{"compound": "chromium silicide (CrSi₂)", "space_group": "#139", "method": "DFT (PBE)", "shear modulus (Hill average) [GPa]": 170.9, "Young's modulus (Hill average) [GPa]": 396.9, "energy relative to the P6422 structure [meV/atom]": -12.85, "Poisson's ratio (Hill average)": 0.161, "longitudinal speed of sound in a polycrystal [km/s]": 9.173, "transverse speed of sound in a polycrystal [km/s]": 5.829, "experiment": "CrSi2 (P6222): shear modulus 147 GPa, Young's modulus 354.6 GPa (single crystal), Poisson's ratio 0.16 (single crystal)"}
{"compound": "InGa3Al2N6", "space_group": "P3m1", "method": "PET-OMAD-S (machine-learned potential)", "lowest optical phonon at the zone centre (negative if imaginary) [cm⁻¹]": 64.47}
{"compound": "gallium aluminum arsenide (Ga₄AlAs₅)", "space_group": "#82", "system": "biaxial ε∥ = -0.8%, (001) plane", "method": "GFN1-xTB (tight binding)", "volume [Å³/atom]": 23.4}
{"compound": "hafnium titanium molybdenum carbide (Hf₂TiMoC₄)", "space_group": "#12", "system": "under uniaxial strain of -1.5% in the [010] direction", "method": "DFT (PBEsol)", "density of states within about 0.2 eV of the Fermi level [states/eV per atom]": 0.343, "energy relative to the unstrained cell [meV/atom]": 3.950, "uniaxial stress, positive in tension [GPa]": -7.320}
{"compound": "Ba2Zr2Pd3O8", "space_group": "I4/mmm", "method": "DFT-LDA", "remark": "doubtful", "density of states within about 0.4 eV of the Fermi level [states/eV per atom]": 0.526}
{"compound": "cadmium magnesium telluride (CdMgTe₂)", "space_group": "#156", "method": "PET-OMat-S (machine-learned potential)", "lowest optical phonon at the zone centre (negative if imaginary) [cm⁻¹]": 34.21}
{"compound": "chromium iron vanadium oxide (CrFeV₂O₈)", "space_group": "#12", "method": "r2SCAN meta-GGA", "largest spin moment on one atom [μB]": 4.110}
{"compound": "HfTaNb5N7", "space_group": "Cm", "method": "DFT (PBE)", "density of states within about 0.4 eV of the Fermi level [states/eV per atom]": 0.350}
{"compound": "intermetallic Au₃Ag₂In₂Sn₃", "space_group": "#6", "system": "P = 6 GPa", "method": "DFT (PBEsol)", "density of states within about 0.2 eV of the Fermi level [states/eV per atom]": 0.347}
{"compound": "Ge2CrWTe6", "system": "sheet", "method": "r2SCAN meta-GGA", "remark": "doubtful", "electron affinity [eV]": 4.81}
{"compound": "SbTiO₃", "space_group": "#160", "method": "LAK", "largest spin moment on one atom [μB]": 0.859}
{"compound": "Pb₂GeSi₅", "space_group": "#8", "system": "under uniaxial strain of -3% in the [010] direction", "method": "revPBE", "calculated band gap [eV]": 0.00}
{"compound": "Zn2FeBiO6", "space_group": "Cmc21", "method": "r2SCAN meta-GGA", "magnetic moment [μB/atom]": 0.48}
{"compound": "intermetallic WAl₂", "space_group": "#180", "system": "cell parameters taken from WSi₂", "method": "SevenNet-0 (machine-learned potential)", "shear modulus (Hill average) [GPa]": 30.51, "Young's modulus (Hill average) [GPa]": 87.53, "elastic constant C11 [GPa]": 263.6, "elastic constant C12 [GPa]": 187.0, "elastic constant C13 [GPa]": 188.9, "elastic constant C33 [GPa]": 369.8}
{"compound": "scandium aluminum nitride (Sc₅AlN₆)", "space_group": "#12", "method": "PET-OMAD-S+D3(BJ) (machine-learned potential)", "remark": "without LO-TO splitting", "highest zone-center phonon [cm-1]": 716}
{"compound": "TaWNb2P4", "space_group": "Amm2", "method": "revTPSS", "remark": "doubtful: it includes the strain energy of another functional's geometry", "formation energy [eV/atom]": -0.89}
{"compound": "SiGe7", "space_group": "P-43m", "system": "-2% biaxial strain in the (110) plane", "method": "GFN1-xTB (tight binding)", "volume [Å³/atom]": 23.5}
{"compound": "rubidium thorium fluoride (Rb₂ThF₆)", "space_group": "#189", "method": "r2SCAN meta-GGA", "density [g/cm³]": 5.501, "mean distance to the nearest neighbour [Å]": 2.444, "lattice constant a [Å]": 6.853, "lattice constant c [Å]": 3.837, "mean distance from the Rb site to its 9 nearest neighbours [Å]": 2.905, "experiment": "a = 6.85, c = 3.83 Å (hexagonal)"}
{"compound": "CsCl-type RuAl", "system": "biaxial ε∥ = +1.2%, (001) plane", "method": "DFT (PBE)", "volume [Å³/atom]": 13.7, "experiment": "unstrained RuAl (Pm-3m): volume 13.39 Å³/atom (diffraction)"}
{"compound": "GeSi₃C₄", "space_group": "#156", "system": "biaxial ε∥ = -0.5%, (0001) plane", "method": "r2SCAN meta-GGA", "calculated band gap [eV]": 2.32}
{"compound": "K₂Mn₂Sb₂O₇", "space_group": "#164", "method": "r2SCAN meta-GGA", "largest spin moment on one atom [μB]": 3.750}
{"compound": "MoSeTe", "system": "two-dimensional crystal, under an in-plane biaxial strain of +3.6%", "method": "HSE06@PBE", "electron affinity [eV]": 3.96}
{"compound": "copper cadmium tin telluride (Cu₂CdSnTe₄)", "space_group": "#121", "method": "HSE06 hybrid DFT", "calculated smallest direct gap [eV]": 0.622}
{"compound": "intermetallic Ni₂Al", "space_group": "#164", "system": "biaxial ε∥ = +2%, (11-20) plane", "method": "DFT-LDA", "lattice constant a [Å]": 3.983, "lattice constant c [Å]": 4.956, "density [g/cm³]": 7.168, "mean distance to the nearest neighbour [Å]": 2.376, "shortest distance from Ni to its first shell of neighbours [Å]": 2.339, "longest distance from Ni to its first shell of neighbours [Å]": 2.983}
{"compound": "CsCl-type RuSi", "method": "DFT (PBEsol)", "shear modulus (Hill average) [GPa]": 119.3, "Young's modulus (Hill average) [GPa]": 313.4, "elastic constant C11 [GPa]": 540.3, "elastic constant C12 [GPa]": 149.0, "elastic constant C44 [GPa]": 84.71, "Poisson's ratio (Hill average)": 0.313}
{"compound": "silver gallium vanadium oxide (AgGaV₂O₆)", "space_group": "#123", "method": "DFT (PBEsol)", "density [g/cm³]": 5.935, "mean distance to the nearest neighbour [Å]": 2.023, "lattice constant a [Å]": 3.741, "lattice constant c [Å]": 7.507, "mean distance from the Ga site to its 12 nearest neighbours [Å]": 2.634}
{"compound": "SiCO₄", "space_group": "#65", "method": "r2SCAN+rVV10", "remark": "without LO-TO splitting", "highest zone-center phonon [cm-1]": 1019}
{"compound": "calcium manganese oxide (CaMn₄O₈)", "space_group": "#166", "system": "biaxial ε∥ = +0.5%, (0001) plane", "method": "DFT (PBE)", "magnetic moment [μB/atom]": 0.77}
{"compound": "strontium hafnium tin oxide (Sr₂HfSnO₆)", "space_group": "#123", "system": "P = 2.5 GPa", "method": "DFT (PBEsol)", "change in volume [%]": -1.438}
{"compound": "titanium molybdenum sulfide (TiMoS₄)", "space_group": "#187", "method": "PBE+D3(BJ)", "lowest optical phonon at the zone centre (negative if imaginary) [cm⁻¹]": 32.17}
{"compound": "barium hafnium zirconium sulfide (Ba₄Hf₃ZrS₁₂)", "space_group": "#2", "method": "DFT (PBEsol)", "hole mass (harmonic mean over directions) [m_e]": 0.337}
{"compound": "Ag2GaAlO4", "space_group": "P-6m2", "method": "MACE-MPA-0+D3(BJ) (machine-learned potential)", "volume [Å³/atom]": 11.7}